Simulation summary

## BaZnF₂Cl₂ (No. 166)
PBEsol results
atomic volume: 23 Å³ per atom

## Ga₂AlPAs₂ (No. 119)
PBE results
atomic volume: 23 Å³ per atom

## Al₂Ga₄P₃As₃ (No. 1)
GFN1-xTB (tight binding) results
atomic volume: 23 Å³ per atom

## W₂MoReS₈ (No. 25)
rev-vdW-DF2 results
atomic volume: 18 Å³ per atom

## Si₃CGe₂ (No. 44)
GFN1-xTB (tight binding) results
atomic volume: 18 Å³ per atom

## HfSSe (No. 12)
rev-vdW-DF2 results
atomic volume: 24 Å³ per atom

## GaAl7As8 (P-4m2), +3% biaxial strain in the (001) plane
r²SCAN results
atomic volume: 24 Å³ per atom

## cobalt monoselenide (No. 194), -2.4% uniaxial strain along [0001]
r²SCAN results
atomic volume: 14 Å³ per atom
observed: unstrained CoSe (P63/mmc): volume 15.12 Å³/atom (diffraction)